* hcp Cd: r2SCAN meta-GGA net moment 0.00 μB/atom
* CsCl-type InY (1 1 0) surface: r2SCAN meta-GGA work function 3.67 eV
* Ga5IrRu3 in I4mm, #107: a learned potential, which relaxed it where DFT didn't volume, as a learned potential alone relaxes it 13.71 Å³ per atom, formation energy, as a learned potential alone relaxes it -0.380 eV per atom, energy above rivals, as a learned potential alone relaxes it 74 meV per atom
* H2O ice X: r2SCAN meta-GGA volume 4.1 Å³/atom; vs experiment: H2O (R-3): volume = 8.45 Å³/atom (diffraction)
* CsSb4SnV3 in P6/mmm, #191: r2SCAN+rVV10 net moment 0.00 μB/atom
* BaCu8Sc in R-3m, #166, NM calculation: r2SCAN meta-GGA energy of formation -0.03 eV/atom
* Pd3ThTe4 in Pm-3n: r2SCAN+rVV10 net moment 0.00 μB/atom
* N2SnTi3 in P6_3/mmc, #194: r2SCAN meta-GGA net moment 0.00 μB/atom
* Y2Zr4C3N3 in P-3m1, interstitial He: r2SCAN meta-GGA binding energy of one added He atom -2.65 eV, volume that one added He atom takes up 4.1 Å³, change of the cell's net moment with one He atom added 0.00 μB
* INbO6 (11-20) surface in R-3, #148: r2SCAN+rVV10 semilocal ionisation energy 8.45 eV, semilocal electron affinity 6.23 eV
* LiMgO4P in Cmcm, #63: r2SCAN meta-GGA shear modulus 75 GPa, Young's modulus 185 GPa
* Os2TaAl in Fm-3m, (211) surface: r2SCAN meta-GGA work function 4.28 eV
* BBe2O6P in P2_1, #4: r2SCAN meta-GGA volume 11.5 Å³/atom
* Er3Pt4 in R-3, #148: r2SCAN meta-GGA density 15.41 g/cm³, energy above competing phases -10 meV/atom, states at Fermi level 0.33 per eV per atom
* cubic H2Lu, NM calculation: r2SCAN meta-GGA density 9.45 g/cm³, cohesive energy 3.76 eV/atom, states at Fermi level 0.182 per eV per atom; vs experiment: H2Lu (fluorite, Fm-3m): density = 9.22 g/cm³
* Al4C5Si2 in R-3m, #166: r2SCAN meta-GGA mean surface energy of the equilibrium shape 1.47 J/m², share of the equilibrium shape on its main form of face 53 %, flatness of the equilibrium shape 1.52, elongation of the equilibrium shape 1, sphericity of the equilibrium shape 0.82, formation energy of a 5 nm particle -0.029 eV per atom
* AlGe6VO16 in Pmmm: r2SCAN+rVV10 energy above competing phases 18 meV/atom
* CsPbTeF7 in Pmn21: r2SCAN meta-GGA energy of formation -2.50 eV/atom
* NV⁻ in strained 3C-SiC (back-site Ge, ε = (+0.5, +0.5, 0)%): VASP (PBE) zero-field splitting D 1600 MHz, rhombic splitting E 78.9 MHz, contact coupling a of ¹³C at C1 49.3 MHz
* ScCu2Si2 in I4/mmm: BEEF-vdW energy of formation -0.45 eV/atom
* BrNbO2 in Cmcm, #63: r2SCAN+rVV10 density 4.97 g/cm³, energy above competing phases 5 meV/atom, cohesive energy 5.86 eV/atom
* H in Al with 2000 ppm Y at 150 °C: PBE with harmonic solubility and trapping log10 of the apparent Sieverts' constant in mol/(m³ Pa^½) -7.96
* BaNi2Ge2 in I4/mmm, (103) surface, no spin: GGA-PBE surface energy 0.64 J/m2
* CsLaSe2 in R-3m: r2SCAN+rVV10 volume 35.7 Å³/atom